First-principles data

* Fe6Pt2PdNi (P4mm): MACE-MPA-0 (machine-learned potential) G_Hill 74.76 GPa, polycrystalline Young's modulus (Hill) 197.3 GPa, single-crystal elastic constant C11 292.4 GPa, single-crystal elastic constant C12 77.52 GPa, single-crystal elastic constant C13 166.2 GPa, single-crystal elastic constant C33 247.3 GPa
* Cs2In2As2O (110) surface (C2/m), slab thickness = 12.1 Å: DFT-HSE06 ionization potential 3.63 eV
* Ir3Co4Pt (110) surface (P4mm), slab thickness = 9.3 Å: DFT-r2SCAN surface energy σ 2.57 J m-2
* Hf2CoNi6 (001) surface (C2/m), slab thickness = 17.8 Å: DFT-HSE06 electronic DOS in a window of about ±0.2 eV centered on the Fermi energy 0.386 states/eV per atom, spin polarization around the Fermi energy -16.11 %, largest atomic spin magnetic moment 1.927 Bohr magnetons
* chalcopyrite AgInSe2 (I-42d), Si substituting for Ag, 1 in 10: DFT-r2SCAN (remark: doubtful) computed widest band gap in the vicinity of the Fermi level 0.479 eV; vs observed: undoped AgInSe2 (chalcopyrite, I-42d): band gap = 1.23 eV (100 K, optical absorption)
* Sr2P (10-11) surface (R-3m), slab thickness = 11.2 Å: r²SCAN+SOC surface energy σ 0.50 J m-2
* Ag3VSe4 (P-43m), neutral vanadium antisite on the Ag site, 32-atom supercell, referenced to the pure elements: PET-OMat-S (machine-learned potential) energy of formation -0.80 eV
* A15 V3Ge (Pm-3n): DFT (LDA) electronic DOS in a window of about ±0.4 eV centered on the Fermi energy 1.308 states/eV per atom